DFT results

crystal & space group & system & experiment & functional & remark & result \\
\hline
GaInB$_{3}$As$_{5}$ & Cm & - & - & DFT (PBEsol) & - & volume per atom 18 Å³ per atom \\
Hf$_{3}$ZrAl$_{2}$ & P$\bar{3}$m1 & - & - & hybrid DFT (HSE06) & - & D(E) averaged from about 0.2 eV below to about 0.2 eV above E$_{F}$ 0.619 states/eV per atom \\
Ta$_{3}$WCo$_{2}$ & Fmm2 & +1.5% biaxial strain parallel to (001) & - & DFT (r2SCAN) & - & minimum optical phonon frequency ω$_{min}$ at the Γ point (imaginary modes negative) 84.29 cm-1 \\
Zr$_{2}$AuAl$_{3}$ & R$\bar{3}$m & - & - & DFT (r2SCAN) & - & D(E) averaged from about 0.2 eV below to about 0.2 eV above E$_{F}$ 0.668 states/eV per atom; Drude plasma energy ħω_p averaged over directions 2.914 eV; ω$_{p}$ (basal plane) 2.906 eV; Drude plasma frequency for light polarized along c 2.929 eV; directionally averaged resistivity–mean free path product 19.70 10⁻¹⁶ Ω m²; product of resistivity and electron mean free path in the ab plane 20.16 10⁻¹⁶ Ω m² \\
Ti$_{3}$In$_{3}$Al$_{2}$ & P$\bar{6}$2m & - & - & hybrid DFT (HSE06) & - & bulk modulus B$_{0}$ 103 GPa \\
BaPdAgCd & R3m & - & - & hybrid DFT (HSE06) & without LO-TO splitting & highest phonon wavenumber at q = 0 (without LO–TO splitting) 150 cm-1 \\
MoRu$_{4}$Al$_{3}$ & P4/mmm & - & - & DFT (r2SCAN) & - & resistivity ρ at 300 K 11 μΩ·cm \\
Rb$_{2}$Sc$_{2}$F$_{4}$Br$_{3}$Cl & I4mm & - & - & PET-MAD-S 1.6 (machine-learned potential) & - & shear modulus (VRH average) 22.50 GPa; E$_{Hill}$ 57.13 GPa; highest Γ-point phonon frequency of the simulation cell 554.2 cm-1; alloy formation enthalpy from the P4/mmm parent compounds RbScF$_{2}$Cl$_{2}$ and RbScF$_{2}$Br$_{2}$ 1.839 meV atom⁻¹; Poisson's ratio ν$_{H}$ in the Hill approximation 0.270; aggregate compressional wave velocity V$_{P}$ 4.570 km/s \\
LaYSbSe & P2/m & - & - & DFT (r2SCAN) & - & D(E) averaged from about 0.4 eV below to about 0.4 eV above E$_{F}$ 0.420 states/eV per atom; highest Γ-point phonon frequency of the simulation cell 180.1 cm-1; alloy formation enthalpy from the R$\bar{3}$m parent compounds La$_{2}$SbSe and Y$_{2}$SbSe 36.91 meV atom⁻¹ \\
Zr$_{2}$CuAs$_{4}$ & P$\bar{4}$m2 & +0.75% biaxial strain parallel to (001) & - & HISS & - & theoretical band-gap energy 0.0 eV \\
MgZr$_{2}$C & P6$_{3}$/mmc & - & - & DFT (r2SCAN) & - & volume per atom 19 Å³ per atom \\
TaReS$_{3}$Se & P3m1 & - & - & rVV10 & - & elastic constant C$_{33}$ 65.94 GPa; elastic constant C$_{44}$ 10.26 GPa; Poisson's ratio ν$_{H}$ in the Hill approximation 0.324 \\
SrZn5 & P6/mmm & - & SrZn5 (Pnma): volume = 19.59 Å³/atom (diffraction) & PET-OMat-S (machine-learned potential) & - & volume per atom 19 Å³ per atom \\
Ba$_{2}$NiAgAs$_{2}$ & P$\bar{6}$m2 & - & - & DFT (PBEsol) & without LO-TO splitting & highest phonon wavenumber at q = 0 (without LO–TO splitting) 221 cm-1 \\
VW & Fd$\bar{3}$m & - & - & DFT (r2SCAN) & - & D(E) averaged from about 0.2 eV below to about 0.2 eV above E$_{F}$ 0.911 states/eV per atom; mean Fermi velocity ⟨v$_{F}$⟩ 5.055 10⁵ m/s \\
Ni$_{5}$Ag & P4/mmm & - & - & PET-OMat-S (machine-learned potential) & - & minimum optical phonon frequency ω$_{min}$ at the Γ point (imaginary modes negative) 84.96 cm-1 \\
delafossite CuGaO$_{2}$ & - & - & band gap = 2.55 eV (powder, optical absorption) & r2SCANh & - & theoretical band-gap energy 2.1 eV \\
CdLaZnIn2 & I4mm & - & - & AM05 & - & D(E) averaged from about 0.2 eV below to about 0.2 eV above E$_{F}$ 0.263 states/eV per atom \\
BaPbBiTaO$_{6}$ & Cm & - & - & evGW0@PBEsol & - & theoretical band-gap energy 2.8 eV \\
Pt$_{3}$Al & Fm$\bar{3}$m & - & Pt3Al (phase not stated): density = 17.453 g/cm³ (X-ray) & DFT (r2SCAN) & - & ρ 16.84 g/cm³; mean nearest-neighbour distance 2.697 Å; lattice parameter a 6.228 Å; average distance from the Pt site to its 8 nearest neighbors 2.697 Å \\
CaMgIn & P4/nmm & P = 3 GPa & - & r2SCAN+SOC & - & D(E) averaged from about 0.2 eV below to about 0.2 eV above E$_{F}$ 0.372 states/eV per atom \\
PtAg$_{8}$ & I4/mmm & - & - & r2SCAN+rVV10 & - & heat of formation 0.0 eV per atom \\
Sr$_{4}$MgSe$_{5}$ & R$\bar{3}$m & - & - & hybrid DFT (HSE06) & - & theoretical band-gap energy 3.0 eV \\
SiC & P$\bar{6}$m2 & -0.5% uniaxial strain parallel to [11$\bar{2}$0] & - & GFN1-xTB (tight binding) & - & strain energy per atom 0.438 meV atom⁻¹; uniaxial stress σ (positive in tension) -1.727 GPa \\
PtSeO$_{4}$ & I$\bar{4}$ & lattice fixed to that of PtSO$_{4}$ & - & SCAN & - & theoretical band-gap energy 1.3 eV \\
TaMoCoPt & P$\bar{1}$ & - & - & hybrid DFT (HSE06) & - & D(E) averaged from about 0.4 eV below to about 0.4 eV above E$_{F}$ 0.397 states/eV per atom \\
AgCuCdSiSe$_{4}$ & I$\bar{4}$ & uniaxial ε_[110] = +3.6%, ε$_{⊥}$ = 0 & - & DFT (PBEsol) & - & minimum optical phonon frequency ω$_{min}$ at the Γ point (imaginary modes negative) 35.80 cm-1 \\
CsAlBiH & P3m1 & - & - & SCAN0 & - & theoretical lowest direct bandgap 1.979 eV \\
HfZrPdZn & P4mm & - & - & r2SCAN+SOC & - & heat of formation -0.4 eV per atom \\
Cu6SnGe & P-6m2 & - & - & SevenNet-0 (machine-learned potential) & - & heat of formation 0.0 eV per atom \\
Al4ZnGa & P4/mmm & on the lattice of Mg4ZnGa & - & hybrid DFT (HSE06) & - & D(E) averaged from about 0.2 eV below to about 0.2 eV above E$_{F}$ 0.419 states/eV per atom \\
RuAsSe & P21/c & - & - & DFT (r2SCAN) & - & theoretical band-gap energy 0.7 eV \\